Formula; System; experiment; Method; Result
face-centered cubic Mg; -; Mg (P63/mmc): Poisson's ratio 0.29 (>99% pure), longitudinal speed of sound 5790 m/s (ultrasonic), transverse speed of sound 3.1 km/s (293 K), Debye temperature 330 K (average value); r2SCAN; "c44 29.88 GPa; Poisson's ratio (Voigt–Reuss–Hill average) 0.318; v_L (polycrystal) 5.860 km/s; v_t (polycrystal) 3.029 km/s; Debye temperature from elastic wave velocities 357.3 K"
beta-GaAlO3; +6.75% shear strain between [001] and [010]; GaAlO3 (alloy, R-3c): band gap 6.45 eV (film, XPS energy-loss onset); PBEsol; calculated E_g (direct) 3.314 eV